Calculated properties

With SOGGA, we obtain for Sn3SeTe2 (P-3m1) a cell volume per atom of 28.8 Å³/atom.
Calculations on CdTiN2 (cadmium titanium nitride) (I41/amd) with mBEEF (remark: doubtful: the gap is so narrow that the bands may be inverted) yield an electron band mass of 0.78 m0.
With DFT-PBEsol, we obtain for CdHg3Zn4S8 (P3m1) a bulk modulus B of 67 GPa.
With PBEsol+DMFT, we obtain for ZrTaReMoS8 (Pmm2) a highest long-lived on-site d-electron moment in the paramagnetic (PM) phase of 0.145 μB, a maximum instantaneous local moment of a d shell of 1.752 μB and a quasiparticle mass renormalisation of 1.040.
Calculations on ZrTi2WC4 (zirconium titanium tungsten carbide) (C2/m) with DFT (r2SCAN) yield a cell volume per atom of 10.8 Å³/atom.
Calculations on Y4Hf3 intermetallic (I4/mmm) with BEEF-vdW yield a cell volume per atom of 27.4 Å³/atom.
With PET-MAD-S 1.6 (machine-learned potential), we obtain for Sn2Hg2S3Te (R3m) a lowest optical-branch frequency at the BZ center (negative for an imaginary mode) of -28.51 cm-1.
With hybrid DFT (HSE06), we obtain for InGaS3 (indium gallium sulfide) (P61) (ε_biax = +1% in the (0001) plane) a calculated band gap of 3.22 eV. In the lab, unstrained InGaS3 (P61) shows a band gap of 2.73 eV (imaging spectroscopic ellipsometry).
Calculations on Ca2Cr2N3 (C2/m) with DFT-PBEsol yield a heat of formation of -0.93 eV/atom.
Calculations on ordered NiZr0.5Ti0.5 (C2/m) (2.5 GPa) with DFT-PBEsol yield an average DOS within approximately ±0.2 eV of the Fermi level of 0.681 states/eV per atom.
Calculations on RuCo2IrRh2Al6 (Fmm2) with hybrid DFT (HSE06) (remark: doubtful: it includes the strain energy of another functional's geometry) yield a total energy minus that of the Pmm2 configuration in which 33% of pairs are unlike of -10.26 meV/atom.
With rev-vdW-DF2, we obtain for HfZr2MoTe8 (C2/m) a cell volume per atom of 28.2 Å³/atom.
With hybrid DFT (HSE06), we obtain for Ag5Au2 intermetallic (I4/mmm) (ε_biax = -1% in the (100) plane) a strain energy of 2.170 meV/atom and a half-trace of the in-plane stress tensor (compression negative) of -1.989 GPa.
With MACE-MPA-0 (machine-learned potential), we obtain for ScAgSe2 (scandium silver selenide) (P3m1) (lattice parameters set to ScAgS2 values) an elastic tensor component C11 of 115.2 GPa, an elastic tensor component C12 of 82.91 GPa, an elastic tensor component C13 of 101.6 GPa, an elastic tensor component C33 of 146.2 GPa and an elastic tensor component C44 of -23.99 GPa.
Calculations on Ru3Ni (Imm2) with DFT (r2SCAN) yield a cell volume per atom of 12.9 Å³/atom.
Calculations on anticotunnite magnesium germanide with DFT (LDA) yield a calculated band gap of 0.00 eV. In the lab, Mg2Ge (Fm-3m) shows a band gap of 0.57 eV (optical indirect gap).
Calculations on W2Mo2Se3Te5 (P3m1) (-1.5% biaxial strain in the (0001) plane) with HSE06@PBE yield a calculated Eg^dir of 1.396 eV.
Calculations on Mo2RuNiSi2 (F-43m) with DFT-PBEsol yield a heat of formation of -0.10 eV/atom.
Calculations on BaSrZr2O6 (barium strontium zirconium oxide) (Imm2) (+2% [100] uniaxial strain, lateral dimensions fixed) with DFT-PBEsol yield an electron band mass of 0.66 m0.
With r²SCAN+D3(BJ)-ATM, we obtain for C12H4Cl4S4 (P21/c) (4 GPa) a cell volume per atom of 12.4 Å³/atom. Measurements on C12H4Cl4S4 (P21/c) at ambient pressure find a volume of 14.94 Å³/atom (123 K, diffraction).
With MACE-MPA-0 (machine-learned potential), we obtain for Pd5AuIn4 intermetallic (P4/mmm) a bulk modulus B of 111 GPa.
With DFT (r2SCAN), we obtain for alpha-zinc phosphide (P42/nmc) (uniaxial strain ε = -2.4% along [001]) a calculated band gap of 0.55 eV. When unstrained Zn3P2 (tetragonal, P42/nmc) is measured, the band gap is 1.5 eV (direct).
Calculations on Cs2PuO2F4 (C2/m) with TASK yield a magnetization M of 0.22 Bohr magnetons per atom.
With MACE-MPA-0 (machine-learned potential), we obtain for VIn4 intermetallic (Im-3m) a heat of formation of 0.11 eV/atom.